Computed values

Sc-Hf compound ScHf₃ (Cmcm) | linear response in r²SCAN | electron-phonon coupling strength: 0.32
Ag-Zn-In compound Ag₆ZnIn₂ (P4₂/mnm), (100) surface | r2SCAN | specific surface energy: 0.89 J/m2
BaSrLuBiO6 (Pc) | r2SCAN | volumetric mass density: 7.79 g/cc | energy relative to competing phases: 12 meV atom⁻¹ | E_coh per atom: 5.41 eV per atom
ZnAlON (Pmc2₁) | r2SCAN | ΔEf: -1.70 eV per atom
Ca5Al2 (P21/m) | r2SCAN | modulus of elasticity in shear: 18 GPa | Young's modulus E: 44 GPa
anatase TiO2 (I41/amd) | Boltzmann equation in r²SCAN | wave-like tunneling fraction of the lattice thermal conductivity at 300 K calculated with r2SCAN: 6.38 % | ratio of maximum to minimum directional lattice thermal conductivity at 300 K from the Boltzmann transport equation with the r2SCAN functional: 2.06 | worst-direction phonon thermal conductivity kph at 300 K (Boltzmann transport, r2SCAN): 5.79 W/(m·K) | r2SCAN average phonon linewidth-to-frequency ratio at 300 K: 3.9 % | orientation-averaged phonon thermal conductivity at 300 K from r²SCAN Boltzmann transport calculations: 9.88 W/(m·K) [lab value: TiO2 (anatase, I41/amd): thermal conductivity = 5.7 W/(m K) (300 nm polycrystalline sputtered film, through-thickness, electrical conductivity below 3 S/m, pulsed light heating thermoreflectance)]
calcium zinc germanide CaZnGe (P6₃/mmc) | r2SCAN | T_vis (daylight, 10 nm thick film): 14.7 % | quasi-static Q_LSPR (−ε1/ε2) at 555 nm: 0.00 | reflectance R at λ = 555 nm: 60 % | reflectance difference between polarizations at 555 nm: 9 points
NaRa₃Ti₅Ta₃O₂₁ (Cmc2₁) | r2SCAN | bulk modulus B: 155 GPa
cesium sodium fluoride CsNaF₂ (Cmcm) | r²SCAN+rVV10 | modulus of elasticity in shear: 7 GPa | Young's modulus E: 20 GPa
magnesium zinc oxide Mg₂ZnO₃ (Immm), temperature: 300 | r2SCAN | maximum directional lattice thermal conductivity at 300 K from the Boltzmann transport equation with r2SCAN: 19.37 W/(m·K) | isotopically pure average lattice thermal conductivity at 300 K (r2SCAN, BTE): 17.61 W/(m·K) | r2SCAN BTE 4ph share of heat-carrying phonon scattering at T = 300 K: 9.9 % | phonon mean-free-path at a normalised accumulated thermal conductivity of 0.5 at 300 K (Peierls–Boltzmann equation, r²SCAN): 198.2 nm | lattice thermal conductivity κa at 300 K from r2SCAN BTE calculations: 19.37 W/(m·K) | lattice thermal conductivity along the b axis at 300 K (BTE, r2SCAN): 15.65 W/(m·K)
potassium tin sulfide K₂Sn₂S₅ (C2/c) | r²SCAN+rVV10 | bulk modulus B: 31 GPa
calcium zinc nitride Ca₂ZnN₂ (I4/mmm) | HSE06 | volume: 16.1 A^3/atom [lab value: volume = 16.26 Å³/atom (diffraction)]
ZnBe2Te3 (Cc) | r²SCANh | ΔEf: -0.53 eV per atom
ScAsS (Pnma) | r2SCAN | modulus of elasticity in shear: 62 GPa | Young's modulus E: 152 GPa
yttrium gallium nitride YGaN₂ (Pmc2₁) | r2SCAN | computed band gap: 1.58 eV
CuIn₂PSe₂ (I4̄m2) | HSE06+D3 | computed smallest valence-to-conduction band separation at the same k-point: 0.96 eV | computed SOC-corrected band gap: 0.90 eV | volumetric mass density: 5.54 g/cc | energy relative to competing phases: 3 meV atom⁻¹
osmium disilicide (Cmce) | r2SCAN | bulk modulus B: 221 GPa
magnesium mercury cadmium telluride MgHg₂CdTe₄ (I4̄2m), temperature: 300 | HSE06 | HSE06 BTE lattice thermal conductivity κL in the best-conducting direction at 300 K: 1.36 W/(m·K) | directionally averaged lattice thermal conductivity κL of the isotopically pure crystal at 300 K from the HSE06 phonon BTE: 1.26 W/(m·K) | relative contribution of four-phonon processes to the scattering of heat-carrying modes at 300 K, from the Boltzmann transport equation with HSE06: 28.0 % | Λ at κ_cum/κL = 0.5 (HSE06 phonon BTE, 300 K): 53.2 nm | κL along a at 300 K (HSE06, BTE): 1.36 W/(m·K) | lattice contribution to the thermal conductivity along b at 300 K (Boltzmann transport, HSE06 hybrid functional): 1.36 W/(m·K)
Mg4ZnSe5 (I-4), temperature: 300, mass of: Zn, mass: 112.4 | Boltzmann equation in r²SCAN+rVV10, with Zn's mass set to 112.4 | coherence fraction κC/(κP + κC) at 300 K from r2SCAN BTE calculations with one element's mass modified: 0.99 % | Γ_4ph/Γ_total of heat-carrying phonons at 300 K (r2SCAN, BTE, mass of one element changed): 11.7 % | mean free path Λ50 at which the normalized cumulative κ_lat reaches 0.5 (r²SCAN BTE, one element's mass modified, T = 300 K): 153.7 nm | κph,a (300 K, r2SCAN BTE, modified mass for one atomic species): 9.68 W/(m·K) | r2SCAN lattice thermal conductivity κ_lat in the b direction at 300 K from the Boltzmann transport equation with one element's mass altered: 9.68 W/(m·K) | r²SCAN Boltzmann transport lattice thermal conductivity κ_lat along c at 300 K with an artificial mass for one element: 8.99 W/(m·K)
barium zinc oxide Ba₄ZnO (Immm), (310) surface | r2SCAN | work function φ: 2.34 eV
niobium tungsten silicide Nb₂WSi₂ (P4/mbm), (221) surface | r2SCAN | specific surface energy: 2.21 J/m2
thulium zirconium nitride Tm₄ZrN₅ (I4/m) | r2SCAN (remark: 4f levels left out) | computed band gap: 0.00 eV
Ti₃CSe (Cmcm) | r2SCAN | imaginary part of the interband dielectric function averaged over 800–2500 nm: 46.1 | volume-normalized absorption cross-section of a small spherical particle in water, averaged over λ = 700–1350 nm: 5.19 μm² per μm³ | volume-normalized absorption cross-section of a small spherical particle in water, averaged over λ = 400–700 nm: 17.8 μm² per μm³
SnSi₂Te₆ (C2/c) | AMSET without the carriers' screening of phonons (r²SCAN's bands fitted to HSE06's, with spin-orbit coupling) | hole mobility at 600 K (AMSET): 32 cm²/(V s) | AMSET power factor S²σ at optimal hole doping at 600 K: 5.2 μW/(cm K²) | thermoelectric power from AMSET for 10¹⁹ holes/cm³ at 600 K: 298 μV/K | dimensionless figure of merit at 600 K, optimized over hole concentration, for an assumed phonon thermal conductivity: 0.27 | AMSET hole mobility along the second-best axis at 600 K: 25 cm²/(V s) | 1/τ_POP (holes, pure crystal, 600 K): 88.0 per ps